DFT results

TiNb16Cu (P-31m) was studied in DFT-r2SCAN, where its formation energy per atom equals 0.03 eV per atom.

Within DFT-r2SCAN, CsRb₃AgSb (Cmcm) is found to have a formation energy per atom of -0.27 eV per atom.

Within r2SCAN+rVV10, Hf₂GeTe₂ (R3m) is found to have a formation energy per atom of -0.82 eV per atom.

MoRu (P4/mmm) was studied in DFT-r2SCAN, where its formation energy per atom equals 0.08 eV per atom.

Within DFT-r2SCAN, HfNb₄C₃N₂ (R3̄m) is found to have a formation energy per atom of -1.00 eV per atom.

LiLaSnSe₄ (Ama2) was studied in r2SCAN+rVV10, where its formation energy per atom equals -1.33 eV per atom.

As measured, K2PdBr4 (P4/mmm) has a formation enthalpy of -938.1 kJ/mol (298.15 K, National Bureau of Standards selected thermochemical value). K2PdBr4 (P4/mmm) was studied in DFT-r2SCAN, where its formation energy per atom equals -1.35 eV per atom.

Y₃Ni₄B₄C₃ (I4/mmm) was studied in r2SCAN+rVV10, where its formation energy per atom equals -0.60 eV per atom.

Within DFT-r2SCAN, octalithium stannate (Li₈SnO₆) (R3̄) is found to have a formation energy per atom of -2.03 eV per atom.

Li₂CaCd (Fm3̄m) was studied in DFT-r2SCAN, where its formation energy per atom equals -0.15 eV per atom.

CaTi₃Bi₄ (Fmmm) was studied in DFT-r2SCAN, where its formation energy per atom equals -0.47 eV per atom.

K₂TiH₆ (P6̄2m) was studied in r2SCAN+rVV10, where its formation energy per atom equals -0.34 eV per atom.

Within DFT-PBE, YZrGe₂ (Amm2) is found to have a formation energy per atom of -0.82 eV per atom.

LaCu₄PO (P3̄) was studied in r2SCAN+rVV10, where its formation energy per atom equals -1.02 eV per atom.

In the lab, RuO4 (phase not stated) shows a formation enthalpy of -239.3 kJ/mol. ruthenium tetroxide (RuO₄) (R3c) was studied in r2SCAN+rVV10, where its formation energy per atom equals -0.67 eV per atom.

CaAl2Se4 (P4/nbm) was studied in DFT-r2SCAN, where its formation energy per atom equals -1.40 eV per atom.